Calculated properties

Mg4Pt2InAl (P-6m2); r²SCAN+SOC; volume per atom: 18.6 Å3/atom
trigonal S2Te2WZr (P3m1); rev-vdW-DF2; volume per atom: 24.0 Å3/atom
rhombohedral ordered Si0.75Ge0.25O2 (R-3); optB88-vdW; volume per atom: 8.0 Å3/atom
SbAs5P6 (P31m); r²SCAN+D3(BJ); volume per atom: 23.7 Å3/atom
tetragonal magnesium boron nitride (P4/mmm); TPSS; volume per atom: 10.8 Å3/atom; vs measured: Mg3BN3 (P63/mmc): volume = 12.46 Å³/atom (diffraction)
orthorhombic Cu2S2SnTe (Imm2), at 12 GPa; r²SCAN+D3(BJ)-ATM+SOC; volume per atom: 19.5 Å3/atom
Rh2In3 (P-3m1); vdW-DF-cx; volume per atom: 19.0 Å3/atom
trigonal AlGa4N6Sc (P3m1); PET-OMAD-S (machine-learned potential); volume per atom: 11.7 Å3/atom